DFT results

Compound & Space group & Case & Functional & Remark & Result & experimental value \\
\hline
VMoGe4 & P21/m & -1% uniaxial strain along [100] & DFT (PBEsol) & - & longest distance from V to its first shell of neighbours 2.864 Å; mean transverse strain 0.275 % & - \\
SnZrPb$_2$O$_6$ & P4/mmm & - & DFT (PBEsol) & doubtful & hole mass (harmonic mean over directions) 1.614 m_e & - \\
AsTaF8 & Cmmm & at 1.5 GPa & optB88-vdW & doubtful & hole mass (harmonic mean over directions) 2.360 m_e & - \\
WKCsF$_6$ & F-43m & - & DFT-LDA & - & density 5.144 g/cm³; mean distance to the nearest neighbour 2.191 Å; lattice constant a 8.465 Å; mean distance from the W site to its 6 nearest neighbours 1.960 Å & - \\
Hf$_4$Se$_5$Te$_3$ & Cm & Cm order with 33% unlike pairs & SevenNet-l3i5 (machine-learned potential) & doubtful: it includes the strain energy of another functional's geometry & energy of formation -1.1 eV per atom & - \\
GeSb$_2$Se$_2$Te$_2$ & - & two-dimensional structure & DFT-LDA & - & mean distance to the nearest neighbour 2.850 Å; height between the outermost atoms 10.32 Å; lattice constant a 4.055 Å; mean distance from the Ge site to its 6 nearest neighbours 2.895 Å & - \\
AlGa$_2$P$_3$ & P3m1 & -2% uniaxial strain along [0001] & PET-OMAD-S (machine-learned potential) & - & energy relative to the unstrained cell 3.650 meV/atom; uniaxial stress, positive in tension -2.859 GPa & - \\
InPd$_2$La & P6$_3$/mmc & at 8 GPa & DFT (PBEsol) & - & volume 20 Å³ per atom & InPd2La (P63/mmc) at ambient pressure: volume 21.84 Å³/atom (293 K, diffraction) \\
TiZr$_3$S$_8$ & Pmm2 & - & MACE-MPA-0 (machine-learned potential) & - & energy of formation -1.4 eV per atom & - \\
MoW$_3$O$_{12}$ & Pmm2 & +1.2% uniaxial strain along [010] & PET-OMAD-S (machine-learned potential) & - & volume 14 Å³ per atom & - \\
Co$_3$PdGeSi$_3$ & R3 & - & r2SCAN meta-GGA & doubtful: it includes the strain energy of another functional's geometry & energy of formation -0.3 eV per atom & - \\
Al$_3$Sc$_5$N$_8$ & R-3m & at 4 GPa & r2SCAN meta-GGA & - & change in volume -1.661 % & - \\
Al$_5$AuW$_2$ & P4/mmm & at 15 GPa & DFT (PBE) & - & change in volume -7.816 % & - \\
MnP-type PdGe & Pnma & -0.5% uniaxial strain along [100] & DFT (PBE) & - & lattice constant a 5.805 Å; lattice constant b 3.604 Å; lattice constant c 6.325 Å; density 8.988 g/cm³; mean distance to the nearest neighbour 2.515 Å; shortest distance from Ge to its first shell of neighbours 2.515 Å & PdGe (Pnma): a = 5.782, b = 3.481, c = 6.259 Å (diffraction, on the paper's own axes) \\
SnCdSc$_4$C$_2$ & P-6m2 & - & TPSS & - & density of states within about 0.2 eV of the Fermi level 0.650 states/eV per atom & - \\
scandium aluminate & R-3c & at 5 GPa & r2SCAN meta-GGA & - & hole mass (harmonic mean over directions) 0.932 m_e & - \\
Sc2InAl3N6 & Cm & -1.5% biaxial strain in the (001) plane & r2SCAN meta-GGA & - & lattice constant a 9.954 Å; lattice constant b 3.001 Å; lattice constant c 8.897 Å; density 5.107 g/cm³; mean distance to the nearest neighbour 2.057 Å; shortest distance from N to its first shell of neighbours 2.003 Å & - \\
Ni4TiPbO8 & F-43m & - & MACE-MPA-0 (machine-learned potential) & not the ground state & bulk modulus 135 GPa & - \\
CoNi3Si8 & C2/m & -0.75% biaxial strain in the (010) plane & MACE-MPA-0 (machine-learned potential) & - & volume 13 Å³ per atom & - \\
SnPtS4 & P-3m1 & +0.75% biaxial strain in the (0001) plane & PBE+D3(BJ) & - & hole mass (harmonic mean over directions) 1.137 m_e; energy relative to the unstrained cell 1.170 meV/atom; mean in-plane stress, positive in tension 1.297 GPa & - \\
AlGa$_2$In$_3$As$_6$ & P-4m2 & +2.4% uniaxial strain along [100] & DFT (PBEsol) & - & energy relative to the unstrained cell 3.713 meV/atom; uniaxial stress, positive in tension 1.935 GPa & - \\
TaSi$_2$C$_3$ & P3m1 & -2.4% biaxial strain in the (0001) plane & r2SCAN meta-GGA & - & volume 11 Å³ per atom & - \\
Ir$_3$Pt$_2$CoFe$_2$ & Pmm2 & - & CHGNet 0.3.0 (machine-learned potential) & - & volume 14 Å³ per atom & - \\
B$_2$NP & P-6m2 & at 1 GPa & GFN1-xTB (tight binding) & - & mean electron mass 1.04 electron masses & - \\
Ni$_4$CoFe$_5$ & P2/m & +1% biaxial strain in the (001) plane & MEAM (force field) & - & energy relative to the unstrained cell 2.415 meV/atom; mean in-plane stress, positive in tension 3.264 GPa & - \\
PbCd2F6 & I4/mmm & - & DFT (PBEsol) & doubtful; without LO-TO splitting & top optical phonon 414 cm⁻¹ & - \\
AlBN$_2$ & R3m & at 5 GPa & GW (G0W0 from PBE) & - & theoretical smallest direct gap 5.500 eV & - \\
wurtzite GaN & P63mc & -1.5% uniaxial strain along [0001] & DFT (PBEsol) & doubtful & mean transverse strain 0.309 % & - \\
Cd$_2$SSe & P3m1 & at 0.5 GPa & PBE+D4 & - & theoretical smallest direct gap 0.744 eV & - \\
SnTaS$_3$Se & - & two-dimensional structure & DFT (PBE) & doubtful & work function 5.3 eV & - \\
AlY$_2$LaO$_6$ & Pmn2$_1$ & on the lattice of LaLu2AlO6 & HSE06 hybrid DFT & - & theoretical smallest direct gap 5.609 eV & - \\
In$_3$Sc$_2$YN$_6$ & C2/m & +1.5% biaxial strain in the (010) plane & DFT (PBEsol) & - & volume 13 Å³ per atom & - \\